DFT results

Task: estimate the PET-OMat-S (machine-learned potential) result for Ag3Ba2NiSi2 [P3m1].
Answer: volume per atom 24.4 Å³ per atom

Q: What does SevenNet-0 (machine-learned potential) give for Bi2PSc3 [P-3m1]?
A: The lowest Γ-point phonon frequency excluding acoustic modes (imaginary reported as negative) is 62.34 1/cm.

Q: What does r2SCAN give for B2 CuPd [Pm-3m]?
A: The DOS within ~0.2 eV of E_F is 0.817 states/eV per atom and the average Fermi velocity is 3.398 10⁵ m/s.

Q: What does rVV10 give for C16H14IN3S2 [P1] (under an applied pressure of 6 GPa) (remark: doubtful)?
A: The reciprocal of the direction-averaged inverse hole effective mass is 4.917 m_0.

Q: What does PET-MAD-S 1.6 (machine-learned potential) give for RbK2Cu3P2 [R-3m] (remark: without LO-TO splitting)?
A: The highest phonon wavenumber at q = 0 (without LO–TO splitting) is 357 1/cm.

Task: estimate the PBEsol result for NaAgF3 [Pm-3m].
Answer: incompressibility 70 GPa

Q: What does r2SCAN give for Ni3Sn4 [C2/m] (+3% shear strain between [001] and [010])?
A: The mean nearest-neighbour distance is 2.573 Å, the shortest Ni–X distance (X in the first shell) is 2.534 Å and the largest Ni–ligand distance in the first coordination shell is 2.745 Å.

Q: What does optPBE-vdW give for CoRu3V4 [P4/mmm]?
A: The DOS within ~0.2 eV of E_F is 1.324 states/eV per atom, the spin polarization near the Fermi level is -13.03 % and the maximum local spin moment is 0.888 μ_B.

Q: What does MACE-MPA-0 (machine-learned potential) give for FeGa4Sc2Sn2 [I4/mmm] ((001) biaxial strain, ε = +0.75%)?
A: The strain energy E_s is 0.849 meV/atom and the mean in-plane stress (negative in compression) is 0.910 GPa.

Task: estimate the PBEsol result for TiCr2NbO8 [C222] (at 4.5 GPa).
Answer: DOS within ~0.4 eV of E_F 0.302 states/eV per atom, spin polarization near the Fermi level 97.83 % and maximum local spin moment 2.337 μ_B

Task: estimate the LDA result for Cd3HgS4 [Pm-3m].
Answer: calculated band-gap energy 0.00 eV

Q: What does PBEsol+D3 give for titanite-type CaO5Si2?
A: The volume per atom is 10.0 Å³ per atom.
As measured, CaO5Si2 (C2/c) has a volume of 10.00 Å³/atom (diffraction).

Q: What does PBEsol give for neptunium(III) fluoride [P6_3/m]?
A: The magnetization M is 1.00 Bohr magnetons per atom.

Q: What does SevenNet-l3i5 (machine-learned potential) give for MnZn2 [Pmn21] (remark: without LO-TO splitting)?
A: The highest phonon wavenumber at q = 0 (without LO–TO splitting) is 233 1/cm.

Q: What does HSE06+D3 give for elemental sulfur [C2/c] (+3% shear, axes [010] and [001])?
A: The calculated smallest direct gap is 3.154 eV, the reciprocal of the direction-averaged inverse hole effective mass is 0.611 m_0, the strain energy E_s is 0.390 meV/atom and the tangential stress is 0.151 GPa.

Task: estimate the r2SCAN+rVV10 result for copper monoxide [Cmce].
Answer: DOS within ~0.2 eV of E_F 0.643 states/eV per atom

Task: estimate the PBEsol result for ordered AgZnAl0.5Ga0.5Se3 [P1] (ε_[010] = -3%, uniaxial).
Answer: calculated band-gap energy 0.26 eV

Task: estimate the MACE-MPA-0 (machine-learned potential) result for Co2Cu3Zr3 [P-62m].
Answer: incompressibility 134 GPa

Task: estimate the SevenNet-l3i5 (machine-learned potential) result for titanium orthosilicate [F-43m].
Answer: VRH shear modulus G 24.25 GPa, Hill-averaged Young's modulus 67.55 GPa, C11 126.2 GPa, C12 94.51 GPa, C44 32.29 GPa and polycrystalline Poisson's ratio ν (Hill average) 0.393

Task: estimate the WC result for Fe3Nb2Ni [R-3m] (two-up, one-down spin sequence).
Answer: magnetization M 0.07 Bohr magnetons per atom

Q: What does PBEsol give for CdPb3S2Se2 [R3m]?
A: The average electron effective mass is 0.14 m_0.

Task: estimate the r2SCAN result for CaCl5Ti [C2/c].
Answer: maximum local spin moment 0.867 μ_B

Q: What does PBEsol give for Cs2RuF6 [P-3m1]?
A: The crystal density is 4.816 g cm⁻³, the mean nearest-neighbour distance is 2.192 Å, the cell length a is 6.168 Å and the mean distance d_avg of the 6 nearest atoms from the Ru site is 1.928 Å.
Experimentally, it has a = 6.23, c = 5 Å (hexagonal, X-ray powder diffraction).

Q: What does rev-vdW-DF2 give for Pt3Se7TeTi [Cm]?
A: The DOS within ~0.4 eV of E_F is 0.311 states/eV per atom.